Al2AsP [P-4m2, No. 115], -0.5% [110] uniaxial strain
functional: PBE
remark: without LO-TO splitting
highest optical phonon frequency at Γ: 404 cm-1

LiAu7O4 [C2/m]
functional: PBEsol
remark: without LO-TO splitting
highest optical phonon frequency at Γ: 733 cm-1

SnS (tin monosulfide), free-standing 2D crystal, uniaxially strained by +1.6% along a shortest lattice vector
functional: PBEsol
remark: without LO-TO splitting
highest optical phonon frequency at Γ: 299 cm-1

L12 AgCu3, under biaxial strain of +2% in the (001) plane
functional: r2SCAN
remark: without LO-TO splitting
highest optical phonon frequency at Γ: 220 cm-1

beta-brass (CuZn), under 5 GPa
functional: PET-OMAD-S (machine-learned potential)
remark: without LO-TO splitting
highest optical phonon frequency at Γ: 223 cm-1

rock-salt lead telluride [Fm-3m, No. 225]
functional: PBE
remark: without LO-TO splitting
highest optical phonon frequency at Γ: 30 cm-1
expt.: highest zone-centre phonon 31.46 cm⁻¹ (rocksalt, 296 K, inelastic neutron scattering)

tetragonal rutile tin dioxide, +1.5% [100] uniaxial strain
functional: SevenNet-l3i5 (machine-learned potential)
remark: without LO-TO splitting
highest optical phonon frequency at Γ: 718 cm-1
expt.: unstrained SnO2 (rutile, P42/mnm): highest zone-centre phonon 779.2 cm⁻¹ (powder, Raman)

RhNiAl2 [P4/mmm]
functional: PET-OMat-S (machine-learned potential)
remark: without LO-TO splitting
highest optical phonon frequency at Γ: 386 cm-1

rock-salt InAs [Fm-3m]
functional: PBEsol
remark: without LO-TO splitting
highest optical phonon frequency at Γ: 125 cm-1
expt.: InAs (zinc blende, F-43m): highest zone-centre phonon 217.3 cm⁻¹ (300 K, Raman)

CdSSeZn [P3m1, No. 156]
functional: PBE
remark: without LO-TO splitting
highest optical phonon frequency at Γ: 313 cm-1

B20 ruthenium monosilicide
functional: r2SCAN
remark: without LO-TO splitting
highest optical phonon frequency at Γ: 446 cm-1

MgZnO2 [P3m1]
functional: rigid-ion Morse (force field)
remark: without LO-TO splitting
highest optical phonon frequency at Γ: 637 cm-1

CsCl-type cobalt monosilicide [Pm-3m, No. 221]
functional: PBEsol
remark: without LO-TO splitting
highest optical phonon frequency at Γ: 283 cm-1
expt.: CoSi (P213): highest zone-centre phonon 420 cm⁻¹ (single crystal, infrared reflectivity)

PtCu [P4/mmm], at 12 GPa
functional: PET-OMat-S (machine-learned potential)
remark: without LO-TO splitting
highest optical phonon frequency at Γ: 253 cm-1

tellurium-I, -2.25% [11-20] uniaxial strain, lateral dimensions fixed
functional: PBE
remark: without LO-TO splitting
highest optical phonon frequency at Γ: 127 cm-1
expt.: unstrained Te (crystalline tellurium, P3121): highest zone-centre phonon 142 cm⁻¹ (Raman scattering)

MnN4Sc2Si [P-6m2, No. 187]
functional: SevenNet-l3i5 (machine-learned potential)
remark: doubtful: it relaxed to a cell whose proportions differ from the given one's by over 8%; without LO-TO splitting
highest optical phonon frequency at Γ: 600 cm-1

hexagonal molybdenum ditelluride, -2% [11-20] uniaxial strain
functional: r²SCAN+rVV10
remark: without LO-TO splitting
highest optical phonon frequency at Γ: 293 cm-1
expt.: unstrained MoTe2 (P63/mmc): highest zone-centre phonon 290 cm⁻¹ (micro-Raman)

Cs2F6MoNa [Fm-3m, No. 225]
functional: PBE
remark: without LO-TO splitting
highest optical phonon frequency at Γ: 481 cm-1

Ta3Nb4VC4 [P3m1]
functional: MACE-MPA-0 (machine-learned potential)
remark: without LO-TO splitting
highest optical phonon frequency at Γ: 607 cm-1

4H-germanium carbide
functional: PBEsol
remark: without LO-TO splitting
highest optical phonon frequency at Γ: 768 cm-1

NiAs-type titanium monosulfide, +2.25% biaxial strain in (0001), no Poisson relaxation
functional: r2SCAN
remark: without LO-TO splitting
highest optical phonon frequency at Γ: 326 cm-1

CdSSeSn, free-standing 2D crystal, biaxially strained in plane by +1.6%
functional: PBEsol
remark: without LO-TO splitting
highest optical phonon frequency at Γ: 276 cm-1

CaMgS2 [R-3m, No. 166], constrained to the SrMgS2 lattice
functional: MACE-MPA-0 (machine-learned potential)
remark: without LO-TO splitting
highest optical phonon frequency at Γ: 282 cm-1

LiInO2 (lithium indium oxide) [R-3m, No. 166], -0.75% [0001] uniaxial strain
functional: PBEsol
remark: without LO-TO splitting
highest optical phonon frequency at Γ: 486 cm-1

Al2KNaTe4 [I422, No. 97], -3% [001] uniaxial strain
functional: r2SCAN
remark: without LO-TO splitting
highest optical phonon frequency at Γ: 352 cm-1

ZrTi5N6 [C2/m]
functional: PET-OMat-S (machine-learned potential)
remark: without LO-TO splitting
highest optical phonon frequency at Γ: 580 cm-1

GeO8Si3 [Immm, No. 71], under 4 GPa
functional: rigid-ion Morse (force field)
remark: without LO-TO splitting
highest optical phonon frequency at Γ: 1052 cm-1

MoCu [P4/nmm]
functional: PET-OMat-S (machine-learned potential)
remark: without LO-TO splitting
highest optical phonon frequency at Γ: 284 cm-1

epsilon-InSe [P-6m2], -2.4% biaxial strain in the (0001) plane
functional: PET-OMAD-S+D3(BJ) (machine-learned potential)
remark: without LO-TO splitting
highest optical phonon frequency at Γ: 240 cm-1
expt.: unstrained InSe (P-6m2): highest zone-centre phonon 226 cm⁻¹ (Raman scattering)

GaInS2, free-standing 2D crystal
functional: r2SCAN
remark: without LO-TO splitting
highest optical phonon frequency at Γ: 335 cm-1

InN3Sc2 [P-3m1, No. 164], +2.4% biaxial strain in (0001), no Poisson relaxation
functional: PBE
remark: without LO-TO splitting
highest optical phonon frequency at Γ: 569 cm-1

CuSnO3 [R32]
functional: PBEsol
remark: without LO-TO splitting
highest optical phonon frequency at Γ: 619 cm-1